DFT results

- FeSi-type RuGe, under biaxial strain of +1% in the (111) plane: SevenNet-0 (machine-learned potential) energy relative to the unstrained cell 1.501 meV/atom, mean in-plane stress, positive in tension 1.721 GPa
- AgSbF4 (Cmmm): r2SCAN calculated smallest direct gap 1.916 eV
- orthorhombic Ca2TiSnO6 (Pmm2): PBE static permittivity 63.7
- Pd3Fe (C2/m), on the lattice of Ni3Fe: PBE net moment 0.89 μB/atom; vs experimental value: unstrained Pd3Fe (Cu3Au type (L1_2), Pm-3m): saturation moment per atom = 0.975 μB
- tetragonal ordered Ba0.25Sr0.25Ca0.5TiO3 (I4/mmm), under biaxial strain of +3% in the (001) plane: rigid-ion Morse (force field) volume 12.3 Å³/atom
- body-centered tetragonal elemental tin (I4/mmm), under biaxial strain of -2.4% in the (110) plane: PBEsol density of states within about 0.2 eV of the Fermi level 0.524 states/eV per atom, mean Fermi velocity 15.47 10⁵ m/s, mean in-plane stress, positive in tension -1.413 GPa
- orthorhombic Bi3AlO6 (Imm2): SevenNet-0 (machine-learned potential) energy of formation -1.57 eV/atom
- tetragonal CdSn3O4 (P4mm), under 1 GPa pressure: PBE0@PBE calculated smallest direct gap 2.455 eV
- klockmannite CuSe (P63/mmc), +2.4% uniaxial strain along [0001]: MS2 density of states within about 0.4 eV of the Fermi level 0.327 states/eV per atom
- Cu2O (Pn-3m): PBE+U elastic constant C44 9.32 GPa, Poisson's ratio (Hill average) 0.461, longitudinal speed of sound in a polycrystal 4.212 km/s, transverse speed of sound in a polycrystal 1.137 km/s, elastic Debye temperature 163.9 K; vs experimental value: C44 = 12.1 GPa (pulse-echo), Poisson's ratio = 0.453 (Cu2O type, 293 K, Hill average from single-crystal elastic constants, ultrasonic pulse), longitudinal speed of sound = 4.5 km/s (single crystal), Debye temperature = 182 K (298 K, from Debye-Waller factor, using heavy-atom mass only, X-ray diffraction)
- rhombohedral Al7P3As2Sb2 (R3m), under biaxial strain of -1.5% in the (0001) plane: B3LYP calculated band gap 1.41 eV
- tetragonal Na2CaH2Cl2 (P4/mmm): LDA mean electron mass 0.58 m_e
- Ni (Fm-3m): LDA volume 10.1 Å³/atom; vs experimental value: volume = 10.94 Å³/atom (293 K, diffraction)
- hexagonal RuCu3 (P-6m2), cell parameters taken from NiCu3: optB88-vdW density of states within about 0.2 eV of the Fermi level 0.679 states/eV per atom, mean Fermi velocity 5.028 10⁵ m/s
- rhombohedral BaSnO2 (R3m): SevenNet-0 (machine-learned potential) lowest optical phonon at the zone centre (negative if imaginary) 72.84 cm⁻¹
- Mg2Cd4BeSe7 (R3m): PBEsol density 4.838 g/cm³, mean distance to the nearest neighbour 2.520 Å, lattice constant a 4.177 Å, lattice constant c 72.25 Å, mean distance from the Be site to its 4 nearest neighbours 2.407 Å
- trigonal W2Mo (P-3m1): PBE density of states within about 0.2 eV of the Fermi level 0.496 states/eV per atom, mean Fermi velocity 7.901 10⁵ m/s
- monoclinic ordered PtPdGe0.5Si1.5 (Pm): LDA calculated band gap 0.00 eV
- orthorhombic silicon(IV) selenide (Ibam): r2SCAN+D3(BJ) mean electron mass 0.67 m_e
- monoclinic ordered Mg0.25Cd0.25Zn0.5O (Cm), under biaxial strain of +2% in the (001) plane: MACE-MPA-0 (machine-learned potential) volume 13.6 Å³/atom
- HfMoN2 (P-3m1), +1.6% biaxial strain in the (11-20) plane, other dimensions held: r2SCAN mean distance to the nearest neighbour 2.254 Å, shortest distance from Hf to its first shell of neighbours 2.263 Å, longest distance from Hf to its first shell of neighbours 2.267 Å
- tetragonal Sr2NbSnO6 (P4/m): PBE (remark: doubtful) density of states within about 0.2 eV of the Fermi level 0.104 states/eV per atom
- Y2Ga2AlInN6 (P1): LDA lattice constant a 5.237 Å, lattice constant b 5.915 Å, lattice constant c 5.934 Å, density 5.649 g/cm³, mean distance to the nearest neighbour 1.974 Å, shortest distance from Y to its first shell of neighbours 2.210 Å
- cubic lead titanium oxide (Pm-3m): HSE06 calculated smallest direct gap 2.666 eV